Simulation summary

[HSE06] GeSSe, two-dimensional structure, +1.5% in-plane biaxial strain: theoretical lowest direct bandgap = 1.488 eV
[PBEsol] ilmenite-type magnesium metagermanate in R-3, under an applied pressure of 3 GPa: theoretical lowest direct bandgap = 4.210 eV [observed: MgGeO3 (Pbca) at ambient pressure: optical gap = 5.68 eV (polycrystal, 295 K, diffuse reflectance)]
[GFN1-xTB (tight binding)] ordered Ge0.5Si2.5N4 in Pm, +1.6% axial strain along [100] at fixed cross-section: theoretical lowest direct bandgap = 3.844 eV
[PBE+D3] Na2BiSbO6 in R3, -0.5% biaxial strain in the (0001) plane: theoretical lowest direct bandgap = 1.934 eV
[HSE06@PBE] Mg2Cd2SiGeO8 in Imm2: theoretical lowest direct bandgap = 3.444 eV
[HSE06] Hf2GeTiO8 in Pmm2, with the lattice vectors of Hf2ZrTiO8: theoretical lowest direct bandgap = 2.486 eV
[HSE06] InAl2As3 in P3m1: theoretical lowest direct bandgap = 1.344 eV
[HSE06@PBE] CsLaSn2O6 in I-42m: theoretical lowest direct bandgap = 2.512 eV
[PBE0@PBE] PbSnO2, two-dimensional structure, +1.6% in-plane biaxial strain: theoretical lowest direct bandgap = 4.011 eV
[HSE06@PBE] Na3BiO4 in Cmmm: theoretical lowest direct bandgap = 2.424 eV [observed: Na3BiO4 (monoclinic, P2/c): band gap = 2.61 eV (powder)]
[r2SCAN] Si2O3H2 in R-3, +2.4% uniaxial deformation along [0001]: theoretical lowest direct bandgap = 7.049 eV
[GLLB-SC] ScInGa2N4 in Pm: theoretical lowest direct bandgap = 2.612 eV
[r2SCAN] β-Y2Si2O7 in C2/m, +1% uniaxial strain along [001]: theoretical lowest direct bandgap = 5.480 eV
[GLLB-SC] Ba2SnGeSe4, two-dimensional structure: theoretical lowest direct bandgap = 0.771 eV
[r2SCAN] fluorite-type SiO2 in Fm-3m: theoretical lowest direct bandgap = 2.583 eV [observed: SiO2 (P42/mnm): optical gap = 8.75 eV (single crystal, 290 K, optical absorption threshold)]
[HSE06] SnSi2Ge3 in I-4m2: theoretical lowest direct bandgap = 0.752 eV
[PBE] Pb2SnTiO6 in R3m, +0.8% uniaxial deformation along [0001]: theoretical lowest direct bandgap = 2.555 eV
[GLLB-SC] WMoSe4, sheet: theoretical lowest direct bandgap = 1.982 eV
[PBE] ordered Ga0.75Al0.25As in Pm, +2% (001) biaxial strain: theoretical lowest direct bandgap = 0.606 eV [observed: Ga0.75Al0.25As (alloy, F-43m): band gap = 1.81 eV (film, 300 K, direct, reflectivity)]
[PBE0@PBE] Ge5SiN8 in R-3m, -2.4% biaxial strain in the (0001) plane, other dimensions held: theoretical lowest direct bandgap = 4.223 eV
[r2SCAN] MgHfO3 in P4mm, on the lattice of MgTiO3: theoretical lowest direct bandgap = 3.215 eV
[PBE0] tetragonal PbTiO3 in P4mm: theoretical lowest direct bandgap = 4.696 eV
[r2SCAN] KCdSb in P4/nmm, -1.5% uniaxial deformation along [110] (remark: doubtful: the gap is so narrow that the bands may be crossed or inverted): theoretical lowest direct bandgap = 0.087 eV
[HSE06@PBE] germanium monosulfide, two-dimensional structure, -3% in-plane biaxial strain: theoretical lowest direct bandgap = 2.358 eV
[PBEsol] spinel magnesium indium oxide in Fd-3m, under an applied pressure of 5 GPa: theoretical lowest direct bandgap = 2.063 eV
[B3LYP] Sc3Y2AlN6 in P3m1: theoretical lowest direct bandgap = 3.203 eV
[GFN1-xTB (tight binding)] boron nitride in P-6m2, -1% uniaxial deformation along [11-20]: theoretical lowest direct bandgap = 4.000 eV [observed: BN (hexagonal (h-BN), P63/mmc): smallest direct gap = 6.45 eV (film, doped, 300 K, photocurrent excitation spectroscopy)]
[LDA] Cs3La3Si2I4 in Cc: theoretical lowest direct bandgap = 0.484 eV
[PBE] BaSrHfSnO6 in Pmmm: theoretical lowest direct bandgap = 3.265 eV
[GW (G₀W₀@PBE)] WMoTeSe3 in P1, +2% uniaxial deformation along [001]: theoretical lowest direct bandgap = 1.544 eV
[HSE06+D3(BJ)] TeO3 in R-3c: theoretical lowest direct bandgap = 2.798 eV
[HSE06+D3(BJ)] Ga3AlN2P2 in Cmm2, +1.2% biaxial strain in the (001) plane: theoretical lowest direct bandgap = 0.492 eV